Simulation summary

1. C1 O2 (#167), at 0.5 GPa: r2SCAN+D3(BJ) mean atomic volume 13 Å³/atom [measured: C1 O2 (Pa-3) at ambient pressure: volume 14.82 Å³/atom (150 K, diffraction)]
2. Al2 Ir1 Ni3 Pt6 (#156): r2SCAN mean atomic volume 14 Å³/atom
3. F2 Ga1 H4 Sc1 (#139): SevenNet-0 (machine-learned potential) mean atomic volume 13 Å³/atom
4. Al7 Cu6 Pd1 (#10): r2SCAN mean atomic volume 13 Å³/atom